alpha-Si₃N₄ in P31c, #159, Se on the Si site (Se_Si) (site 1 of 2), 1 out of 12
functional: HISS
theoretical widest band gap in the vicinity of the Fermi level: 4.232 eV
theoretical occupied-unoccupied gap: 4.232 eV
experiment: undoped Si3N4 (P31c): optical gap 5.6 eV (powder, diffuse reflectance edge)

V4ZnGeC2 in P-6m2, S substituting for C, 1 in 8
functional: HSE06
ΔE_sub: 1.16 eV

FeSi2 in P4/mmm, Sc substituting for Fe, 1 in 8
functional: LDA
remark: doubtful: it includes the strain energy of another functional's geometry
ΔE_sub: 3.31 eV

Ag₃AuBa₃(0 0 1) surface in C2/m, #12, 15.9-Å-thick slab
functional: rMS-RPBEl
work function: 2.21 eV